Simulation summary

## Cd8Hg15Mg8BaS32 (I-4), (110) surface plane
DFT (r2SCAN) results
surface energy: 0.38 J/m²

## MnHg2Cs3Cl9 (P-3m1)
HSE06+D3 results
calculated band gap: 1.16 eV

## SrFe2(P2O7)2 (P-1)
r²SCAN+U+rVV10 results
bulk modulus: 80 GPa

## VS4I (P-1)
DFT (r2SCAN) results
density: 3.06 g/cm³
energy above competing phases: 20 meV/atom
cohesive energy: 3.49 eV/atom
states at Fermi level: 0.30 per eV per atom

## Tm2V3Ge4 (Pnma), (010) surface
DFT (r2SCAN) results
remark: on (010), with the saddle 0.39 eV below the gas
barrier to splitting gaseous NH3 in r2SCAN: 0.00 eV

## TaTiHoO6 (P21/c)
DFT (r2SCAN) results
shear modulus: 85 GPa
Young's modulus: 220 GPa

## AgCu2SbSe4 (I-4)
r²SCAN+rVV10 results
bulk modulus: 63 GPa

## titanium(III) oxyfluoride (TiOF) (P4/mmm)
DFT (r2SCAN) results
density: 4.29 g/cm³
energy above competing phases: 0 meV/atom
cohesive energy: 6.18 eV/atom
states at Fermi level: 0.38 per eV per atom
measured: TiOF (rutile, P42/mnm): density 4.22 g/cm³ (X-ray density, X-ray cell)

## NdKO2 (R-3m)
hybrid DFT (HSE06) results
energy of formation: -2.66 eV per atom

## Au15Ag40Pd (P1)
DFT (r2SCAN) results
net moment: 0.00 μB per atom

## alpha-boron trioxide (P3121)
PBE0 results
energy of formation: -2.47 eV per atom
measured: formation enthalpy -1272.8 kJ/mol, or -2.6383 eV/atom (α (hexagonal), single crystal)

## NaGeSbTe3 (P3m1), point defect V(Te)^0, Te-rich
r²SCAN+rVV10 results
defect formation energy: 1.82 eV

## Sc2SiAs (Cmcm), (111) surface
DFT (r2SCAN) results
surface energy: 0.95 J/m²

## InLu3N2 (P63/mmc)
DFT (r2SCAN) results
volume: 17.2 Å³ per atom

## CoSi3P3 (P21)
evGW0 from r²SCAN results
least direct gap by evGW0: 1.75 eV
measured: smallest direct gap 1.63 eV (powder, diffuse reflectance)

## PtCo7 (Fm-3m), (110) surface plane
DFT (r2SCAN) results
surface energy: 2.39 J/m²

## Hg5Te4S (Imm2)
r²SCAN+rVV10 results
density: 7.85 g/cm³
energy above competing phases: 21 meV/atom
cohesive energy: 1.84 eV/atom
states at Fermi level: 0.01 per eV per atom

## Nb4TiC4 (Cm)
DFT (r2SCAN) results
net moment: 0.00 μB per atom

## strontium yttrium oxide (SrY2O4) (Fd-3m), no spin
r²SCAN+rVV10 results
density: 4.72 g/cm³
cohesive energy: 6.79 eV/atom
measured: SrY2O4 (Pnma): density 5.28 g/cm³ (ceramic, 298 K, bulk density of sintered sample, 98.8% dense)

## V7RuAg8F48 (R-3)
DFT (r2SCAN) results
remark: the magnetic order is undecided
net moment: 0.05 μB per atom

## Cu2Tl2S3 (Pnma)
DFT (r2SCAN) results
energy of formation: -0.32 eV per atom

## InNaSe2 (I-42d)
a fit to the RPA's screening (on r²SCAN's bands) results
inverse range of the screening: 1.11 Å⁻¹

## Al2Os2GdB (P4/mmm)
DFT (r2SCAN) results
energy of formation: -0.56 eV per atom

## disilicon tritelluride (Si2Te3) (P-31m)
r²SCAN+rVV10 results
shear modulus: 15 GPa
Young's modulus: 39 GPa

## perovskite calcium tin oxide
an optimally tuned hybrid (PBE-based, with a spin-orbit correction) results
calculated excess of the least direct gap over the band gap, by the optimally tuned hybrid: 0.09 eV

## ordered AgGa0.5Al0.5O2 (P-3m1)
hybrid DFT (HSE06) results
calculated band gap: 2.42 eV

## ScInN2 (Pmc21), face: (1 1 0)
a search for surface states (r²SCAN) results
calculated part of the gap that surface states fill: 0.58 eV
calculated reach of filled surface states into the gap: 0.32 eV
calculated reach of empty surface states into the gap: 0.26 eV

## Sr2Ti2O5Cl2 (I4/mmm)
r²SCAN+rVV10 results
energy of formation: -3.25 eV per atom

## FeHgMg14Si8O32 (P-1)
r²SCAN+U results
remark: the magnetic order is undecided
net moment: 0.07 μB per atom

## Heusler InPd2Sc (Fm-3m), (110) surface plane
DFT (r2SCAN) results
work function: 4.07 eV

## WCdMg2O6 (R3)
DFT (r2SCAN) results
calculated least direct gap: 3.32 eV

## Cd2MgTe2S (Imm2)
the study of doping limits (r²SCAN+rVV10, against HSE06's band edges) results
n-type doping limit below the conduction-band bottom: -0.18 eV
p-type doping limit above the valence-band top: -0.36 eV